Calculated properties

As measured, BaCuTeF (P4/nmm) has a band gap of 2.3 eV (298 K, bulk sample). According to DFT (PBEsol), BaCuTeF (space group P4/nmm) has a computed E<sub>gap</sub> of 0.9 eV.
According to TPSSh, Zn2GaBiO6 (space group R3) has a computed lowest direct bandgap of 1.216 eV.
At the BEEF-vdW level, Cu<sub>2</sub>VGaO<sub>4</sub> (space group P-6m2, no. 187) shows a density of states within about 0.4 eV of the Fermi energy of 0.312 states/eV per atom, a spin polarization P close to the Fermi level of 97.86 % and a largest on-site spin moment of 1.807 Bohr magnetons.
According to DFT (PBEsol), V<sub>2</sub>Mn<sub>3</sub>CoPb<sub>2</sub> (space group R3m, no. 160) has an arithmetic mean of the Voigt and Reuss shear moduli of 67.46 GPa, an aggregate Young's modulus Y (VRH) of 181.8 GPa, a second-order elastic constant C<sub>11</sub> of 290.4 GPa, a second-order elastic constant C<sub>12</sub> of 154.1 GPa, a second-order elastic constant C<sub>13</sub> of 149.8 GPa and a second-order elastic constant C<sub>33</sub> of 295.8 GPa.
At the GLLB-SC level, BaPb2Te2Se (space group Immm) (remark: doubtful) shows an orientationally averaged effective hole mass (harmonic average) of 0.269 m_0.
In experiments on C46H54Si2 (P-1) at ambient pressure, the volume is 9.48 Å³/atom (123 K, diffraction). According to vdW-DF-C09, C<sub>46</sub>H<sub>54</sub>Si<sub>2</sub> (space group P-1, no. 2) (at 2 GPa) has a volume of 8 Å^3/atom.
According to DFT (PBEsol), LaYO3 (space group P-6m2) (+1.6% biaxial strain in the (0001) plane) has an orientationally averaged effective hole mass (harmonic average) of 1.609 m_0, a total energy per atom referenced to zero strain of 6.481 meV atom⁻¹ and a mean in-plane normal stress in the tension-positive convention of 3.247 GPa.
In experiments on N2 (Pa-3), the optical gap is 8.5 eV (film, 6 K, VUV absorption). At the r2SCAN+D3(BJ) level, N (space group R-3c, no. 167) shows a computed lowest direct bandgap of 7.695 eV.
At the hybrid DFT (HSE06) level, MgTa2S4 (space group Imm2) (at 4 GPa) shows a computed E<sub>gap</sub> of 0.6 eV.
At the DFT (PBEsol) level, Zn<sub>7</sub>Al (space group Fm-3m, no. 225) shows a bulk modulus K of 87 GPa.
According to rev-vdW-DF2, NbCrSe<sub>5</sub> (space group P2<sub>1</sub>/m, no. 11) has a volume of 21 Å^3/atom.
According to DFT (PBEsol), Cu2HgGeSe3Te (space group Cm) has a density of states within about 0.2 eV of the Fermi energy of 0.065 states/eV per atom.
As measured, unstrained Bi2Se3 (R-3m) has an electron mass of 0.155 m_e. According to DFT (PBEsol), orthorhombic Bi<sub>2</sub>Se<sub>3</sub> (space group Pnma, no. 62) (+2.25% shear strain between [010] and [001]) has a conduction-band effective mass of 0.19 m_0.
According to DFT (r2SCAN), Mg<sub>2</sub>La<sub>2</sub>Pt<sub>3</sub> (space group R-3m, no. 166) has a density of states within about 0.2 eV of the Fermi energy of 0.516 states/eV per atom.
In experiments on unstrained YSe (Fm-3m), the volume is 23.76 Å³/atom (diffraction). According to DFT (PBEsol), rock salt YSe (space group Fm-3m, no. 225) (+0.8% uniaxial strain along [001]) has a volume of 23 Å^3/atom.
At the DFT (PBEsol) level, Mo<sub>2</sub>GaC MAX phase shows an E<sub>f</sub> of -0.2 eV atom⁻¹.